Computed values

V5W3Pd4 in Imm2, No. 44 | HSE06 (remark: doubtful: it includes the strain energy of another functional's geometry) | formation energy per atom -0.18 eV per atom
MnFe2Al3 in Cmmm, No. 65, at 8 GPa | PBEsol+SOC | total magnetic moment per atom 0.51 μB per atom
Ag3In2Sn3 in R-3m, No. 166 | r2SCAN | DOS within ~0.2 eV of EF 0.323 states/eV per atom
Cd3STe2 in Imm2, No. 44 | SevenNet-l3i5 (machine-learned potential) | cell volume per atom 32.7 Å³/atom
CdPbAs2 in I-42d, No. 122 | PBEsol | elastic stiffness c44 26.02 GPa | VRH Poisson's ratio 0.329 | longitudinal wave speed cL in a polycrystal 3.351 km s⁻¹ | aggregate shear-wave velocity VS 1.691 km s⁻¹ | Debye temperature from elastic constants 182.8 K
Bi2AsTe in R-3m, No. 166 | r2SCAN+SOC | calculated band gap Eg 0.00 eV
O2ClF in Cc | HSE06+D3 (remark: doubtful) | electron effective mass 3.87 m₀
ScGeSbSe4 in R3m, No. 160, +1.6% biaxial strain in the (0001) plane | LDA | cell volume per atom 23.7 Å³/atom
Sc4AsSe4 in C2/m, on the lattice of Sc4AsTe4 | PBEsol | DOS within ~0.2 eV of EF 0.368 states/eV per atom | Hill-averaged shear modulus GH 29.34 GPa | Young's modulus (Voigt–Reuss–Hill average) 65.65 GPa | VRH Poisson's ratio 0.119 | longitudinal wave speed cL in a polycrystal 4.030 km s⁻¹ | aggregate shear-wave velocity VS 2.651 km s⁻¹
C8H6BrN3O2 in P-1, at 2 GPa | r2SCAN0 | calculated band gap Eg 4.46 eV
NiZn2Al in P63/mmc, No. 194 | PET-OMat-S (machine-learned potential) | cell volume per atom 14.0 Å³/atom
BaCd2P2 in P-3m1, No. 164, +3% biaxial strain in the (11-20) plane | r2SCAN | unit cell dimension a 4.509 angstrom | c 7.829 angstrom | volumetric mass density 5.232 g/cm3 | average nearest-neighbor distance 2.802 angstrom | shortest Cd–neighbor distance in the first coordination shell 2.675 angstrom | d_max from Cd to its first coordination shell 2.816 angstrom; vs lab value: unstrained BaCd2P2 (P-3m1): a = 4.402 Å (powder, Guinier X-ray diffraction)
TiW2Se4Te2 in P3m1, No. 156 | HSE06 | calculated band gap Eg 0.00 eV
NaAu3ZrTe4 in P-42m, No. 111 | LDA | calculated minimum direct band gap 0.634 eV
CaAgBi in P4/nmm, No. 129 | PET-OMat-S (machine-learned potential) | bulk elastic modulus 39 GPa
CrPt2Ag in P4/mmm | HSE06 | DOS within ~0.4 eV of EF 0.349 states/eV per atom | max. atomic spin moment ms 3.324 μ_B